Calculated properties

rock-salt ZrC (Fm-3m); PBEsol; K0 237 GPa; vs experimental value: bulk modulus = 223 GPa (rock salt, single crystal, from measured single-crystal elastic constants)
Ga4 S2 Se1 Te1 (No. 156); PET-OMAD-S+D3(BJ) (machine-learned potential); K0 36 GPa
Cu2 Ta1 Zr1 (No. 99); EAM (force field); K0 134 GPa
chalcopyrite ZnGeAs2; r2SCAN; K0 71 GPa
Mn3 Ni2 Pt3 (No. 99); SevenNet-0 (machine-learned potential) (remark: not the ground state); K0 221 GPa
Au; PBE; K0 141 GPa; vs experimental value: bulk modulus = 171 GPa
N1 W1 (No. 187), in the TaN lattice; PBE; K0 292 GPa; vs experimental value: unstrained N1 W1 (P-6m2): bulk modulus = 342 GPa (powder, hydrostatic volume compression)
Ge1 P1 Sb1 Zn1 (No. 24); SevenNet-l3i5 (machine-learned potential); K0 55 GPa
C1 Ge4 (No. 12); PET-OMat-S (machine-learned potential); K0 81 GPa
As1 In3 P1 Sb1 (No. 156); PBE; K0 46 GPa
O6 Sr2 Ti1 Zr1 (No. 124); rigid-ion Morse (force field); K0 162 GPa
C3 Nb4 Ta2 (No. 12), C2/m configuration, 50% heteroatomic pairs; MACE-MPA-0 (machine-learned potential); K0 252 GPa
ZnAl2O4 spinel (Fd-3m); PBE; K0 189 GPa; vs experimental value: bulk modulus = 201.7 GPa
As1 B4 P2 Sb1 (No. 25); MACE-MPA-0 (machine-learned potential); K0 158 GPa
As3 Ga6 N1 P2 (No. 156); MACE-MPA-0 (machine-learned potential); K0 74 GPa
Nb; PBEsol; K0 184 GPa; vs experimental value: bulk modulus = 170 GPa